First-principles data

| Formula | Symmetry | Case | Theory | Remark | Result | expt. |
|---|---|---|---|---|---|---|
| WTe₇O₂₄ | R3̄ | - | r2SCAN meta-GGA | - | G 115 GPa; modulus of elasticity 254 GPa | - |
| Al2Si5C5N2 | R3m | - | r2SCAN meta-GGA | - | ion-clamped dielectric constant (r²SCAN) 5.88 | - |
| Tm11S14 | C2/m | - | r2SCAN meta-GGA | - | D_calc 7.06 g/cm^3; decomposition energy (negative if stable) 33 meV atom⁻¹; electronic density of states at the Fermi level N(EF) 0.28 per eV per atom | - |
| K3NaGa4O8 | P21 | - | r2SCAN meta-GGA | - | D_calc 3.84 g/cm^3; decomposition energy (negative if stable) 16 meV atom⁻¹; cohesive energy 4.36 eV/atom | - |
| Pt₅Ga₃(201) | Cmmm | - | r2SCAN meta-GGA | perhaps lowered by a distortion | γ_surf 1.37 J/m^2 | - |
| Al₂TiO₅ | Pnma | - | r2SCAN meta-GGA | - | ε∞ 3.81; lowest optical phonon frequency at Γ 75 cm^-1; maximum phonon frequency ω_max at Γ (with NAC) 897 cm^-1 | - |
| MnAlNbO₅(102̄) | P1̄ | - | r²SCAN+U | - | γ_surf 1.01 J/m^2 | - |
| In6S7 | P21/m | - | r2SCAN meta-GGA | - | mean atomic volume 23.4 Å3/atom | volume = 22.86 Å³/atom (diffraction) |
| Cs₂Se₂S | Pmn2₁ | - | r2SCAN meta-GGA | - | G 7 GPa; modulus of elasticity 18 GPa | - |
| TaWO₄ | Cmmm | - | r²SCAN+U | - | D_calc 9.88 g/cm^3; decomposition energy (negative if stable) 76 meV atom⁻¹ | - |
| zinc-blende HgSe | F4̄3m | - | r2SCAN meta-GGA | - | D_calc 7.86 g/cm^3; cohesive energy 1.75 eV/atom; electronic density of states at the Fermi level N(EF) 0.008 per eV per atom | density = 8.266 g/cm³ (tiemannite), cohesive energy = 344 kJ/mol (heats of formation) |
| InGeP(100) | Pmn2₁ | - | r²SCAN+rVV10 | - | γ_surf 0.96 J/m^2 | - |
| Rb2Au5In8 | P-3m1 | spin-orbit: if heavy | Ziman's formula (on r²SCAN's electron-phonon coupling, with PBEsol's spin-orbit correction) | - | phonon-limited TCR at 300 K (r2SCAN, including any SOC correction) 0.342 % per K | - |
| CsSbP2S6 | P3 | (11-22) surface | r²SCAN+rVV10 | perhaps lowered by a distortion | γ_surf 0.22 J/m^2 | - |
| CsKSb | Pnma | - | r²SCAN+rVV10 | - | D_calc 3.92 g/cm^3; decomposition energy (negative if stable) 15 meV atom⁻¹; cohesive energy 2.09 eV/atom | - |
| LiPdGa₂ | Fm3̄m | - | r2SCAN meta-GGA | - | minimum over directions of the r2SCAN phonon-limited resistivity ρ at 300 K 10.69 μΩ-cm; ρ_max/ρ_min over crystal directions in r2SCAN 1.00; phonon-limited resistivity at 77 K from the Ziman formula (r2SCAN) 2.06 μΩ-cm; temperature coefficient of the phonon-limited resistivity at 300 K in r2SCAN 0.353 % per K; electron transport lifetime τtr at 300 K (Drude model, r2SCAN) 8.7 fs; r2SCAN plasma frequency 7.24 eV | - |